{"compound": "Ni3AlC", "space_group": "Pm-3m, No. 221", "method": "LDA", "remark": "doubtful: it includes the strain energy of another functional's geometry", "formation energy from the elements [eV per atom]": -0.24}
{"compound": "CdPb3O4", "system": "two-dimensional (2D) nanosheet, +1.6% in-plane biaxial strain", "method": "GGA-PBEsol", "calculated Eg^dir [eV]": 1.669}
{"compound": "PbSiGe2", "space_group": "R3m, No. 160", "system": "+2.4% strain along [0001], no Poisson relaxation", "method": "GGA-PBE", "average distance from each atom to its closest neighbor [angstrom]": 2.538, "minimum distance from Ge to its nearest neighbors [angstrom]": 2.444, "largest Ge–ligand distance in the first coordination shell [angstrom]": 2.833}
{"compound": "HfZrO4", "space_group": "P-4m2", "system": "-1% biaxial strain in the (001) plane", "method": "MACE-MPA-0 (machine-learned potential)", "softest optical mode frequency at q = 0 (negative if unstable) [cm-1]": 63.64}
{"compound": "TiO2-II", "space_group": "Pbcn, No. 60", "system": "+1.6% uniaxial deformation along [001]", "method": "LAK", "volume [A^3/atom]": 10.6, "lab value": "unstrained TiO2 (P42/mnm): volume 10.41 Å³/atom (diffraction)"}
{"compound": "GeC", "space_group": "R-3m", "system": "at 1.5 GPa", "method": "LDA", "volume [A^3/atom]": 14.5}
{"compound": "HgS", "space_group": "P6_3mc, No. 186", "method": "GGA-PBE", "volume [A^3/atom]": 27.0, "lab value": "HgS (F-43m): volume 25.05 Å³/atom (diffraction)"}
{"compound": "Hf2N2O", "space_group": "C2/c", "method": "r²SCAN", "calculated band gap Eg [eV]": 2.54}
{"compound": "Na6LiAuS4", "space_group": "C2/m, No. 12", "method": "GGA-PBEsol", "remark": "doubtful", "harmonic average of the effective mass of holes over crystal directions [m₀]": 1.723}
{"compound": "Cs4NbPtF12", "space_group": "P-3m1", "method": "PW91", "DOS within ~0.4 eV of EF [states/eV per atom]": 0.337}
{"compound": "IrCo3", "space_group": "R-3m", "method": "LAK", "total magnetic moment per atom [μB per atom]": 1.63}
{"compound": "Ba3Ti2PbO9", "space_group": "Cmmm, No. 65", "method": "LDA", "remark": "doubtful: it includes the strain energy of another functional's geometry", "formation energy from the elements [eV per atom]": -2.97}
{"compound": "A15 Mo3Ga", "method": "r²SCAN", "length of lattice vector a [angstrom]": 4.942, "density [g/cc]": 9.836, "average distance from each atom to its closest neighbor [angstrom]": 2.544, "minimum distance from Mo to its nearest neighbors [angstrom]": 2.471, "largest Mo–ligand distance in the first coordination shell [angstrom]": 3.027, "lab value": "a = 4.945 Å (300 K, diffraction)"}
{"compound": "ZrPtS4", "space_group": "P2/m, No. 10", "system": "-2% uniaxial deformation along [010]", "method": "LDA", "calculated band gap Eg [eV]": 0.51}
{"compound": "TiNiSn", "space_group": "F-43m, No. 216", "system": "fixed HfNiSn cell", "method": "GGA-PBEsol", "softest optical mode frequency at q = 0 (negative if unstable) [cm-1]": 194.6}
{"compound": "Mg2Zn5O7", "space_group": "Cm, No. 8", "system": "-1.2% (001) biaxial strain", "method": "rigid-ion Morse (force field)", "E(ε) − E(0) [meV per atom]": 2.283, "average in-plane normal stress (+ tensile, − compressive) [GPa]": -2.558}